{"compound": "B2 SrCd", "system": "+1.12% shear strain between [001] and [110]", "method": "DFT (LDA)", "DOS within ~0.2 eV of E_F [states/eV per atom]": 0.642, "Fermi-surface average of v_F [10⁵ m/s]": 5.923, "strain-induced change in total energy [meV/atom]": 0.290, "shear stress component [GPa]": 0.287}
{"compound": "CsCl-type RuAl", "system": "-2% biaxial strain in the (001) plane", "method": "DFT-PBE", "ρ_0λ within the basal plane [10⁻¹⁶ Ω m²]": 5.493, "c-axis resistivity–mean free path product [10⁻¹⁶ Ω m²]": 5.735, "strain-induced change in total energy [meV/atom]": 11.65, "avg. in-plane stress (+ = tension) [GPa]": -6.966}
{"compound": "Pd", "space_group": "Fm-3m", "system": "-1% biaxial strain in the (001) plane", "experiment": "unstrained Pd (Fm-3m): plasma energy = 6.5 eV (crystalline, Drude fit), plasma energy = 5.67 eV (from infrared Drude fit, optical), plasma energy = 5.5 eV", "method": "DFT-PBE", "DOS within ~0.2 eV of E_F [states/eV per atom]": 2.209, "Fermi-surface average of v_F [10⁵ m/s]": 2.780, "intraband plasma frequency ω_p (isotropic average) [eV]": 7.094, "Drude ħω_p (ab-plane component) [eV]": 7.103, "Drude plasma energy ħω_p along the c axis [eV]": 7.075, "direction-averaged ρλ [10⁻¹⁶ Ω m²]": 4.239}
{"compound": "Ga2AlP3", "space_group": "I-4m2", "method": "DFT-PBEsol", "a-axis lattice constant [Å]": 3.853, "lattice parameter c [Å]": 16.34, "crystallographic density D_x [g/cc]": 3.550, "mean nearest-neighbour distance [Å]": 2.358}
{"compound": "D022 TiAl3", "space_group": "I4/mmm", "method": "AM05", "atomic volume [A^3/atom]": 15.5}
{"compound": "YB6", "space_group": "Pm-3m", "method": "DFT (LDA)", "E_f [eV per atom]": -0.41}
{"compound": "CaAs2O6", "space_group": "P-31m", "system": "on the lattice of CaSb2O6", "method": "DFT-PBEsol", "mean nearest-neighbour distance [Å]": 1.999, "average nearest-neighbor distance at the 6-coordinate As site [Å]": 1.935}
{"compound": "Cd2STe", "space_group": "R-3m", "method": "DFT-PBE", "atomic volume [A^3/atom]": 24.9}
{"compound": "graphite (C)", "space_group": "P63/mmc", "experiment": "volume = 8.82 Å³/atom (diffraction)", "method": "r2SCAN+rVV10", "atomic volume [A^3/atom]": 8.7}
{"compound": "SrAs", "space_group": "P-62m", "system": "on the lattice of SrP", "method": "DFT (LDA)", "remark": "doubtful", "DOS within ~0.4 eV of E_F [states/eV per atom]": 0.091}
{"compound": "rhombohedral Al4C3", "system": "at 5 GPa", "method": "DFT-PBEsol", "stiffness matrix element C13 [GPa]": 65.59, "stiffness matrix element C33 [GPa]": 405.1, "stiffness matrix element C44 [GPa]": 107.9, "Hill-averaged Poisson ratio": 0.235, "polycrystalline longitudinal elastic wave velocity v_l [km s⁻¹]": 10.60, "v_t (polycrystal) [km s⁻¹]": 6.239}
{"compound": "LiMg", "space_group": "P4/mmm", "system": "1 + 1 superlattice", "method": "DFT-PBEsol", "atomic volume [A^3/atom]": 19.9}
{"compound": "BaGaGeH", "space_group": "P3m1", "method": "DFT-PBEsol", "atomic volume [A^3/atom]": 20.6}
{"compound": "TaNbP2", "space_group": "Pc", "method": "DFT-PBE", "E_f [eV per atom]": -1.01}
{"compound": "Ca2PI", "space_group": "R-3m", "method": "TASK", "directionally averaged hole effective mass (harmonic mean) [m_e]": 0.861}
{"compound": "hcp Zn", "space_group": "P63/mmc", "system": "at 5 GPa", "experiment": "Zn (P63/mmc) at ambient pressure: resistivity = 5.9 μΩ cm (polycrystal, 293 K, handbook value)", "method": "DFT-PBEsol", "intrinsic resistivity at 300 K [μΩ·cm]": 4.4}